Simulation summary

Hf₅RhRu₄ in P4/mmm, #123; DFT (PBEsol); E_f: -0.79 eV/atom
Tl2SeCl4Br2 in I4/mmm, +3% biaxial strain in the (001) plane; DFT (PBEsol); strain energy: 3.463 meV per atom; ⟨σ_∥⟩ (tension positive): 0.661 GPa
MgAu₂F₈ in I422, #97; r2SCAN meta-GGA; atomic volume: 13.3 Å^3/atom [observed: MgAu2F8 (P21/c): volume 14.02 Å³/atom (diffraction)]
Ti₂MoNi in P4/mmm, #123; DFT (PBEsol); E_f: -0.29 eV/atom
MgBe₃Se₄ in P4̄3m, #215, +3% isotropic strain within the (001) plane; HSE06 hybrid DFT; calculated band gap: 3.36 eV
CsBe₄Sb₃ in P4/mmm, #123; MACE-MPA-0 (machine-learned potential); stiffness matrix element C44: 18.16 GPa; ν_H: 0.318; polycrystalline P-wave velocity: 3.565 km s⁻¹; shear sound speed (polycrystalline): 1.841 km s⁻¹; Debye temperature from elastic wave velocities: 214.6 K
Mn₂FeAl₃ in P4/mmm, #123, under biaxial strain of +2% in the (001) plane, other dimensions fixed; SOGGA; mean density of states in a window of roughly ±0.4 eV centred on E_F: 0.896 states/eV per atom; maximum local spin moment: 2.145 Bohr magnetons
ordered Mg₀.₅Cd₀.₅B₂ in Pmmm, #47; BLYP; mean density of states in a window of roughly ±0.4 eV centred on E_F: 0.202 states/eV per atom
TlRbLi₂TeSe in Pm, #6, under biaxial strain of +3% in the (001) plane, other dimensions fixed; r2SCAN meta-GGA; direction-averaged hole mass m_h (harmonic mean): 0.536 mₑ
TaRu in Cmcm, on the lattice of TaCu; OFR2; calculated band gap: 0.00 eV
Mg2Pd6B in Fm-3m, +3% uniaxial strain along [110], other dimensions held; MS-PBEl; mean density of states in a window of roughly ±0.2 eV centred on E_F: 0.399 states/eV per atom; strain energy: 8.716 meV per atom; uniaxial normal stress (compression negative): 6.234 GPa
CaSiSe₃ in Pm3̄m, #221; DFT (PBEsol); incompressibility: 63 GPa
FeRh3Ni3 in I4mm, on the lattice of FeCo3Ni3; DFT-LDA; mean density of states in a window of roughly ±0.2 eV centred on E_F: 1.534 states/eV per atom; spin polarisation near the Fermi level: -0.94 %; maximum local spin moment: 0.880 Bohr magnetons
Hf₄Cr₃C₂N₅ in R3m, #160; DFT-LDA (remark: doubtful: it includes the strain energy of another functional's geometry); E_f: -1.35 eV/atom
FePt₂Ga in I4/mmm, #139, under uniaxial strain of +1% in the [001] direction; r2SCAN meta-GGA; mean density of states in a window of roughly ±0.2 eV centred on E_F: 0.338 states/eV per atom; average electron speed at the Fermi level: 6.435 10⁵ m/s; spin polarisation near the Fermi level: -35.40 %; maximum local spin moment: 3.127 Bohr magnetons
PbMg₂Se₂Te in Immm, #71; HSE06 hybrid DFT; maximum first-shell Mg–neighbour separation r_max: 3.058 Å
ordered Ca₀.₅Sr₀.₅O₂ in C2/m, #12, P = 12 GPa; DFT (PBEsol); electron effective mass m*: 0.61 mₑ
InSnBi in I4mm, #107; PET-OMat-S (machine-learned potential); incompressibility: 43 GPa
Cs₂InBr₅ in P4/mmm, #123, same cell size and shape as Cs₂InCl₅; DFT (PBEsol); electron effective mass m*: 0.38 mₑ
BeAg₂F₄ in I4̄2m, #121; r2SCAN meta-GGA; unit-cell edge length a: 5.886 Å; c lattice constant: 5.550 Å; volumetric mass density: 5.194 g/cm3; average nearest-neighbor distance ⟨d_NN⟩: 1.799 Å
Fe₃Pd₂Ni in Imma, #74; PBEsol+DMFT; largest screened d-shell local moment in the paramagnetic phase: 2.601 Bohr magnetons; maximum short-time (τ = 0) d-shell moment: 2.798 Bohr magnetons
SbBiTe₃ in C2/m, #12; DFT-LDA (remark: doubtful: it includes the strain energy of another functional's geometry); E_f: -0.13 eV/atom
Hf₃Zr₃PtSb₂ in P6̄2m, #189; DFT (PBEsol); atomic volume: 21.0 Å^3/atom
In₃Ga₄P₆As in R3m, #160, +3% isotropic strain within the (0001) plane; DFT-LDA; direction-averaged hole mass m_h (harmonic mean): 0.345 mₑ
LaRhSiP in P4/nmm, #129; PET-OMat-S (machine-learned potential); E_f: -1.21 eV/atom
CrF5 in C2/m, on the lattice of MoF5; rev-vdW-DF2 (remark: doubtful: the gap is so narrow that the bands may be crossed or inverted); calculated band gap: 0.05 eV
Cs₂AuBi in Cmcm, #63, -3% isotropic strain within the (100) plane; r2SCAN meta-GGA; electron effective mass m*: 0.58 mₑ
body-centered cubic zirconium; LAK; mean density of states in a window of roughly ±0.2 eV centred on E_F: 1.786 states/eV per atom; average electron speed at the Fermi level: 4.107 10⁵ m/s
CoPd₂AuIn₂ in P4̄m2, #115; HSE06 hybrid DFT; mean density of states in a window of roughly ±0.2 eV centred on E_F: 0.265 states/eV per atom; spin polarisation near the Fermi level: -0.34 %; maximum local spin moment: 2.056 Bohr magnetons
CaMoS₄ in I4₁/a, #88; DFT (PBEsol); electron effective mass m*: 0.85 mₑ
Bi₂Ge₂O₇ in Fd3̄m, #227; r2SCAN meta-GGA; atomic volume: 12.0 Å^3/atom
Pb₄HgS₅ in I4, #79; r2SCAN meta-GGA; electron effective mass m*: 0.22 mₑ